Crystal; Symmetry; System; lab value; Theory; Remark; Result
Co1 Pt4 Zn1; P4/mmm, #123; -; -; PBEsol+SOC; -; "density of electronic states g(E) within roughly 0.2 eV on either side of the Fermi level 0.807 states/eV per atom; maximum site-projected spin moment 1.896 μB; magnitude of the largest atomic orbital magnetic moment 0.058 μB"
Nb2Se3; P21/m; +3.6% biaxial strain in the (100) plane; -; DFT-PBEsol; -; "density of electronic states g(E) within roughly 0.2 eV on either side of the Fermi level 0.537 states/eV per atom; energy difference ΔE with respect to the unstrained lattice 22.18 meV atom⁻¹; mean biaxial stress (tension positive) 4.784 GPa"
NiGe (nickel germanide); P213, #198; -; -; OFR2; doubtful: the average over energy may be far from the value at the Fermi level itself, and can even change the other way; density of electronic states g(E) within roughly 0.2 eV on either side of the Fermi level 0.411 states/eV per atom
CaIrO3 (calcium iridate); P6322, #182; at 2 GPa; -; DFT-PBEsol; -; density of electronic states g(E) within roughly 0.2 eV on either side of the Fermi level 0.537 states/eV per atom
Ag4 Cu1 In3; P3m1, #156; -; -; SOGGA11; -; density of electronic states g(E) within roughly 0.2 eV on either side of the Fermi level 0.308 states/eV per atom
cubic Laves phase ZrFe2; -; under biaxial strain of -1.5% in the (001) plane; ZrFe2 (Fd-3m): ordered moment 2.11 μB (for Fe, leaving out a diffuse negative magnetisation, at 4.2 K, by polarised neutron diffraction, on a single crystal); DFT (LDA); -; "density of electronic states g(E) within roughly 0.2 eV on either side of the Fermi level 1.106 states/eV per atom; spin polarization near the Fermi level -15.57 %; maximum site-projected spin moment 1.574 μB"
Al1 Cu1; Cmcm, #63; -; -; SG4; -; "density of electronic states g(E) within roughly 0.2 eV on either side of the Fermi level 0.261 states/eV per atom; mean Fermi velocity ⟨vF⟩ 10.54 10⁵ m/s"
Cd2 S2 Se1 Zn1; I4mm, #107; -; -; DFT (LDA); -; density of electronic states g(E) within roughly 0.2 eV on either side of the Fermi level 0.189 states/eV per atom
Ba2 Mg1 O6 Rh1; Fm-3m, #225; -; -; v2-sregTM; not the ground state; "density of electronic states g(E) within roughly 0.2 eV on either side of the Fermi level 0.314 states/eV per atom; spin polarization near the Fermi level -17.14 %; maximum site-projected spin moment 1.319 μB"
Ti2CrSi6; C222; -; -; DFT-PBEsol; -; density of electronic states g(E) within roughly 0.2 eV on either side of the Fermi level 0.357 states/eV per atom
C2 Ga1 In1 Nb4; P-6m2, #187; under biaxial strain of -1.6% in the (0001) plane; -; DFT-r2SCAN; -; "density of electronic states g(E) within roughly 0.2 eV on either side of the Fermi level 0.420 states/eV per atom; energy difference ΔE with respect to the unstrained lattice 7.283 meV atom⁻¹; mean biaxial stress (tension positive) -4.835 GPa"
CrB-type niobium monoboride; -; -; -; AM05; -; "density of electronic states g(E) within roughly 0.2 eV on either side of the Fermi level 0.245 states/eV per atom; mean Fermi velocity ⟨vF⟩ 5.878 10⁵ m/s"
PdFe2CoNi; P4mm; -; -; DFT-PBEsol; -; "density of electronic states g(E) within roughly 0.2 eV on either side of the Fermi level 0.958 states/eV per atom; spin polarization near the Fermi level -62.23 %; maximum site-projected spin moment 2.897 μB"
Bi1 La3 Se2; P-3m1, #164; at 1.5 GPa; -; vdW-DF2; -; density of electronic states g(E) within roughly 0.2 eV on either side of the Fermi level 0.642 states/eV per atom
1T-titanium disulfide; P-3m1, #164; uniaxially strained by +1% along [0001]; -; DFT (LDA); -; "density of electronic states g(E) within roughly 0.2 eV on either side of the Fermi level 0.228 states/eV per atom; mean Fermi velocity ⟨vF⟩ 3.771 10⁵ m/s; energy difference ΔE with respect to the unstrained lattice 0.328 meV atom⁻¹; applied uniaxial stress (σ > 0 for tension) 0.619 GPa"
Fe2Co2Si; R-3m; -; -; PBEsol+SOC; -; "density of electronic states g(E) within roughly 0.2 eV on either side of the Fermi level 0.702 states/eV per atom; maximum site-projected spin moment 2.276 μB; magnitude of the largest atomic orbital magnetic moment 0.047 μB"
Cr1 Fe4 Rh1; F-43m, #216; under biaxial strain of +0.75% in the (001) plane; -; DFT (LDA); doubtful; "density of electronic states g(E) within roughly 0.2 eV on either side of the Fermi level 0.945 states/eV per atom; spin polarization near the Fermi level 28.47 %; maximum site-projected spin moment 1.571 μB; spin-orbit-induced magnetic anisotropy energy (positive for an easy axis) -0.010 meV atom⁻¹; magnetocrystalline anisotropy constant K (K > 0 for an easy axis) -0.139 MJ/m³; atomic orbital magnetic moment (most magnetic element) 0.012 μB"
Co1 W1; Pm-3m, #221; at the lattice parameters of CoFe; -; PBEsol+SOC; -; "density of electronic states g(E) within roughly 0.2 eV on either side of the Fermi level 1.405 states/eV per atom; maximum site-projected spin moment 0.002 μB"
Ge2 Si3 Ti5; P2/m, #10; at 3 GPa; -; DFT-r2SCAN; doubtful; density of electronic states g(E) within roughly 0.2 eV on either side of the Fermi level 0.479 states/eV per atom
Au4 Co1 Ga1; Cmmm, #65; -; -; HSE12; -; "density of electronic states g(E) within roughly 0.2 eV on either side of the Fermi level 0.243 states/eV per atom; spin polarization near the Fermi level 2.37 %; maximum site-projected spin moment 2.036 μB"
Al3 Co2; I4/mmm, #139; -; -; revTPSS; -; "density of electronic states g(E) within roughly 0.2 eV on either side of the Fermi level 0.279 states/eV per atom; spin polarization near the Fermi level 61.37 %; maximum site-projected spin moment 0.611 μB"
Cu7 Rh2; Fmmm, #69; at the lattice parameters of Rh2Pt7; -; AM05; -; density of electronic states g(E) within roughly 0.2 eV on either side of the Fermi level 0.890 states/eV per atom
Au3 Hf5; P4/mmm, #123; -; -; DFT-HSE06; -; density of electronic states g(E) within roughly 0.2 eV on either side of the Fermi level 0.537 states/eV per atom
P1 Pd1 Ru1; F-43m, #216; -; -; DFT-PBEsol; -; "density of electronic states g(E) within roughly 0.2 eV on either side of the Fermi level 0.387 states/eV per atom; mean Fermi velocity ⟨vF⟩ 7.285 10⁵ m/s; Hill shear modulus 92.10 GPa; VRH Young's modulus 244.5 GPa; single-crystal elastic constant C11 464.9 GPa; single-crystal elastic constant C12 121.8 GPa"